First-principles data

At the HSEsol level, La15CuO24 [C2] shows an E_form of -3.35 eV per atom.
At the r2SCAN level, NbRh4Ga3 [P4/mmm] shows a net magnetic moment μ of 0.00 Bohr magnetons per atom.
According to r²SCAN, against HSE06's band edges, O vacancy in Li4UO5 [I4/m] has a deepest defect energy level (above the VBM or below the CBM, whichever is closer) of 1.89 eV.
At the r2SCAN level, CsSc4S6 [C2/m] shows a G-modulus of 32 GPa and a Young's modulus of 81 GPa.
At the a hybrid's calculation of manganese's light (HSE06 ΔSCF on r²SCAN+U's structure, scaled to measurement) level, MgS [P63/mmc] shows a Mn²⁺ emission energy of 1.81 eV.
According to r2SCAN, the (11-20) surface of ThMo6Se8 [R-3] has a VBM depth below vacuum of 5.20 eV.
According to r2SCAN, bismuth titanate [Cc] has a density of 7.96 g/cm3, an E_compound − E_competing phases of -14 meV per atom and a cohesive energy of 5.30 eV per atom. Experiment gives Bi4Ti3O12 (phase not stated) a density of 7.85 g/cm³ (298 K, orthorhombic crystals).
At the r2SCAN level, Na2Si2O5 [I-4c2] shows an average volume per atom of 15.8 Å3/atom. Measurements on Na2Si2O5 (P21/c) find a volume of 13.09 Å³/atom (diffraction).
According to r2SCAN, K2SnCl3F [Cc] has a net magnetic moment μ of 0.00 Bohr magnetons per atom.
At the r2SCAN level, a CrSi2O7(20-1) slab [C2] (non-spin-polarized) (remark: may be polar) shows a surface energy of 1.19 J/m2.
At the r2SCAN level, Hf2TiOs2Pd2 [I4/mmm] shows an E_form of -0.74 eV per atom.
According to r2SCAN, GeSiO4 [P3121] has a density of 3.50 g/cm3, an E_compound − E_competing phases of 49 meV per atom and a cohesive energy of 5.66 eV per atom.
At the r²SCAN+rVV10 level, Be12Hf13Te12 [Pmmn] shows a density of 8.69 g/cm3, an E_compound − E_competing phases of 52 meV per atom, a cohesive energy of 5.02 eV per atom and a DOS(EF) of 0.29 per eV per atom.
At the PBE0 level, calcium fluorosilicate [R-3] shows an average volume per atom of 15.1 Å3/atom.
According to r²SCAN+rVV10, MgNiAs [Pnma] has an average volume per atom of 14.8 Å3/atom.
At the r²SCAN+rVV10 level, MgB12C2 [Imma] shows an average volume per atom of 7.2 Å3/atom.
According to r2SCAN, tetragonal strontium magnesium tungstate has a density of 6.45 g/cm3, an E_compound − E_competing phases of -56 meV per atom and a cohesive energy of 6.04 eV per atom.
According to r²SCAN+U, a titanium sesquioxide(130) slab [Immm] (on: cation) (remark: with the H2O split) has an energy of adsorption of H2O at a metal or metalloid ion site of -0.96 eV and an adsorption energy difference (CO minus H2O) at a metal or metalloid cation site of 0.04 eV.
At the r2SCAN level, the (10-11) surface of PtSn4 [P3121] shows a work function Φ of 4.28 eV. As measured, PtSn4 (orthorhombic PtSn4, Ccce) has a work function of 4.7 eV (film, (010) face, photoemission secondary electron cut-off).
According to HSE06, Mo3SeF24 [Fm-3m] has a theoretical E_gap of 5.87 eV.
At the r2SCAN level, GdGa [Cmcm] shows a theoretical E_gap of 0.00 eV.
According to r2SCAN, a Hf2VSi2(100) slab [P4/mbm] has a surface energy of 2.26 J/m2.
According to r2SCAN, C15 TiFe2 has an E_form of -0.22 eV per atom. Measurements on TiFe2 (P63/mmc) find a formation enthalpy of -87.4 kJ/mol.
At the LDA level, a neutral Al vacancy in Nb3AlC2 [P-3m1] (Al-rich) shows a defect formation energy of -1.14 eV.
At the r2SCAN level, RuSiAsP [Pnma] shows a net magnetic moment μ of 0.00 Bohr magnetons per atom.
At the r²SCAN+rVV10 level, KAc3GeTe3 [I4132] shows a net magnetic moment μ of 0.00 Bohr magnetons per atom.
At the r2SCAN level, a dilute Cu solute in TaCoSi [Pnma] shows a solution energy of Cu relative to its pure element of 0.19 eV, an enthalpy of dissolution per Cu atom at saturation of 0.35 eV, a volume change per Cu solute atom of 2.1 Å^3 and an excess of the dissolution enthalpy at saturation over its element-referenced value of 0.16 eV.
According to the RPA on formation and cohesion (on r²SCAN's orbitals), Ti4TaN6 [C2/m] has an E_coh (RPA) of 6.52 eV per atom.
According to r²SCAN+rVV10, Lu5Sb2Te2 [I4/mmm] has an E_form of -1.13 eV per atom.
According to r2SCAN, a MoCo2Zn(110) slab [Fm-3m] has a work function Φ of 4.67 eV.
According to HSE06, lutetium hafnate [Ama2] has a static εr of 22.4.
According to r2SCAN, Hf3SiN [Cmcm] has an E_form of -1.25 eV per atom.